Simulation summary

Compound	Space group	System	Theory	Remark	Result	expt.
RbTe2O6	C2/m, monoclinic	-	HSE06	-	calculated minimum direct band gap 2.18 eV	-
ZrSe2O6	P21/c, monoclinic	-	r²SCAN+rVV10	-	formation enthalpy -1.8 eV atom⁻¹	ZrSe2O6 (phase not stated): formation enthalpy -1609.5 kJ/mol (298.15 K, HF solution calorimetry)
Ti3ON	Imm2, orthorhombic	-	r2SCAN	-	formation enthalpy -1.9 eV atom⁻¹	-
Al2SiB2	Pnma, orthorhombic	-	r2SCAN	-	atomic volume 12 Å³ per atom	-
Li4C3	C2/m	-	r²SCAN+rVV10	-	bulk modulus 64 GPa	-
NbLi2Na2O4	I4/mmm, tetragonal	-	r2SCAN	the magnetic order is undecided	highest magnetic moment on any atom 0.35 μ_B; magnetic polarization J 0.09 T; absolute spin polarisation at the Fermi level 73 %; energy advantage of parallel spin alignment over the best alternative arrangement 0.2 meV per magnetic atom	-
Zr2CS2	P-3m1, trigonal	-	r²SCAN+rVV10	-	formation enthalpy -1.4 eV atom⁻¹	-
Lu3Ca2N4	R-3m, rhombohedral	spin-orbit: if heavy	Ziman's formula (on r²SCAN's electron-phonon coupling, with PBEsol's spin-orbit correction)	-	d ln ρ_e-ph/dT at T = 300 K (r2SCAN, SOC-corrected where applicable) 0.436 % per K	-
olivine-type SmNaGeO4	-	-	HSE06	without spin-orbit coupling	assured electron DOS mass m_de calculated with the HSE06 hybrid functional 0.44 m₀; minimum vertical separation between the two lowest conduction bands near the CBM (HSE06, up to 5 eV) 1.16 eV	-
half-Heusler RuZrTe	-	(110) face	r2SCAN	-	E_vac − E_VBM 3.8 eV	-
Mn5SiB2	I4/mcm, tetragonal	-	r2SCAN	-	atomic volume 10 Å³ per atom	-
GaGe2Si4As	I-4	-	r2SCAN	-	G 60 GPa; modulus of elasticity 143 GPa	-
PdK6H2	P-3m1, trigonal	-	r²SCAN+rVV10	-	calculated band gap E_g 0.0 eV	-
BiNa2SbS4	P-1, triclinic	-	r2SCAN	-	formation enthalpy -0.8 eV atom⁻¹	-
pyrargyrite Ag3SbS3	R3c, rhombohedral	-	r²SCAN+rVV10	-	formation enthalpy -0.2 eV atom⁻¹	formation enthalpy -141 kJ/mol (at 298 K, by electromotive force measurements)
AlMgAsSe	Pmm2, orthorhombic	temperature: 300	Boltzmann equation in PET-MAD, on a structure that the potential relaxed and DFT didn't	-	wave-like tunneling fraction of κ_L at 300 K from the Boltzmann transport equation with a machine learning potential 1.47 %; 4ph share of the total scattering rate of heat-carrying phonons at 300 K (phonon BTE with an ML potential) 12.7 %; phonon MFP at 50% of cumulative κ_L at 300 K from the Boltzmann transport equation with an MLIP 103.8 nm; aa component of the lattice thermal conductivity tensor at 300 K (phonon Boltzmann equation, ML interatomic potential) 23.20 W/(m K); phononic thermal conductivity κ_ph parallel to the crystallographic b axis at 300 K from the BTE with a machine learning potential (MLP) 12.11 W/(m K); c-axis κ_lat at 300 K from Boltzmann transport with a machine-learned force field 14.26 W/(m K)	-